{"compound": "β-UO3", "observed": "formation enthalpy = -1220 kJ/mol (β)", "method": "HSE06+D3", "remark": "it relaxed far from the starting structure", "ΔEf [eV per atom]": -3.07}
{"compound": "Heusler Ni2TiAl", "method": "DFT (LDA)", "cell volume per atom [A^3/atom]": 12.0}
{"compound": "HgCl2", "space_group": "No. 62", "system": "on the r2SCAN+rVV10 structure", "observed": "band gap = 4.4 eV", "method": "HLE17", "calculated minimum direct band gap [eV]": 3.40}
{"compound": "Ba4Ge3S9Cl2", "space_group": "No. 173", "observed": "volume = 27.96 Å³/atom (293 K, diffraction)", "method": "optB88-vdW", "cell volume per atom [A^3/atom]": 28.1}
{"compound": "rock-salt BaSe", "space_group": "No. 225", "observed": "band gap = 3.6 eV", "method": "HSEsol", "calculated VBM–CBM gap [eV]": 2.67}
{"compound": "B6O", "space_group": "R-3m", "method": "PBE0", "calculated VBM–CBM gap [eV]": 3.55}
{"compound": "fersmite (CaNb2O6)", "observed": "formation enthalpy = -2664 kJ/mol (powder, 298.15 K)", "method": "BEEF-vdW, with its ensemble's spread", "ΔEf [eV per atom]": -2.90}
{"compound": "Ruddlesden-Popper Ba3Zr2S7", "space_group": "No. 136", "observed": "volume = 26.32 Å³/atom (153 K, diffraction)", "method": "PBE0", "cell volume per atom [A^3/atom]": 26.7}
{"compound": "Th3P4-type La3Se4", "method": "PBE+D3", "magnetic moment [μ_B/atom]": 0.00}
{"compound": "rock-salt CaO", "space_group": "No. 225", "observed": "a = 4.799 Å (lime, cubic)", "method": "HSEsol", "a [Å]": 4.753}
{"compound": "antifluorite K2Se", "space_group": "Fm-3m", "system": "on the r2SCAN+rVV10 structure", "method": "QSGW", "calculated minimum direct band gap [eV]": 5.21}
{"compound": "Tl2Hg3S4", "space_group": "No. 15", "method": "BEEF-vdW", "remark": "it relaxed far from the starting structure", "a [Å]": 12.220, "b lattice parameter [Å]": 6.857, "c-axis lattice parameter [Å]": 14.077, "beta [°]": 108.70}
{"compound": "Cs2NaBiCl6", "space_group": "No. 225", "system": "on the r2SCAN+rVV10 structure", "observed": "optical gap = 3.1 eV (powder, diffuse reflectance)", "method": "hybrid DFT (HSE06)", "calculated VBM–CBM gap [eV]": 4.69}
{"compound": "B1 SrSe", "system": "on the r2SCAN+rVV10 structure", "observed": "refractive index = 2.22 (at 589 nm)", "method": "r2SCAN+rVV10 with independent particles and G0W0's gap, at long wavelengths", "index of refraction (n)": 2.06, "birefringence": 0.000}
{"compound": "sillenite-type Bi12TiO20", "observed": "a = 10.177 Å (sillenite, single crystal)", "method": "DFT (PBE)", "a [Å]": 10.356}
{"compound": "La2Hf2O7 pyrochlore", "observed": "a = 10.77 Å (pyrochlore)", "method": "revPBE+D3", "a [Å]": 10.780}
{"compound": "szomolnokite (FeSO4·H2O)", "method": "r2SCAN+D3", "remark": "D3 may have made this false; in its own antiferromagnetic order", "magnetic moment [μ_B/atom]": 0.00}
{"compound": "K", "space_group": "Im-3m", "observed": "bulk modulus = 3.2 GPa (isothermal)", "method": "PBE+D3", "bulk modulus K [GPa]": 4}
{"compound": "K3SmAs2S8", "space_group": "No. 15", "observed": "volume = 27.49 Å³/atom (220 K, diffraction)", "method": "r2SCAN+D4", "cell volume per atom [A^3/atom]": 27.4}
{"compound": "double perovskite Ba2MgWO6", "space_group": "No. 225", "method": "DFT (PBEsol)", "remark": "the highest of several", "LO phonon frequency at Γ [cm⁻¹]": 703}
{"compound": "LaNiO2", "space_group": "No. 123", "method": "r2SCAN+D4", "remark": "in its own antiferromagnetic order", "magnetic moment [μ_B/atom]": 0.00}
{"compound": "RbPb2Br5", "space_group": "I4/mcm", "observed": "optical gap = 3.47 eV (polarized optical absorption edge)", "method": "HSE06+D3", "calculated minimum direct band gap [eV]": 3.92}
{"compound": "half-Heusler LaPdBi", "observed": "band gap = 0.05 eV (polycrystal, Arrhenius slope of high-temperature resistivity)", "method": "B3LYP", "calculated VBM–CBM gap [eV]": 0.86}
{"compound": "LaCuOSe", "space_group": "No. 129", "observed": "volume = 18.19 Å³/atom (diffraction)", "method": "PBE+D3", "cell volume per atom [A^3/atom]": 17.6}
{"compound": "Mg3(BO3)2", "space_group": "Pnnm", "method": "DFT (PBEsol)", "ΔEf [eV per atom]": -2.71}
{"compound": "rock-salt CoO", "space_group": "Fm-3m", "observed": "cohesive energy = 911.8 kJ/mol, or 4.725 eV per atom (298 K)", "method": "DFT (r2SCAN)", "E_coh [eV per atom]": 4.84}
{"compound": "Ag2PdO2", "space_group": "Immm", "observed": "a = 3.008, b = 4.555, c = 9.898 Å (diffraction, on the paper's own axes)", "method": "vdW-DF-cx", "a [Å]": 2.982, "b lattice parameter [Å]": 4.530, "c-axis lattice parameter [Å]": 9.895}
{"compound": "BaTe4O9", "space_group": "No. 15", "method": "RPBE", "ΔEf [eV per atom]": -1.21}
{"compound": "defect chalcopyrite ZnGa2Se4", "method": "revTPSS", "ΔEf [eV per atom]": -0.62}
{"compound": "L12 NbRh3", "method": "r2SCAN+D3", "bulk modulus K [GPa]": 285}
{"compound": "green phase BaGd2CuO5", "method": "r2SCANh", "remark": "in its own antiferromagnetic order", "magnetic moment [μ_B/atom]": 0.00}
{"compound": "cubic BaSnO3", "space_group": "No. 221", "method": "DFT (LDA)", "ΔEf [eV per atom]": -2.56}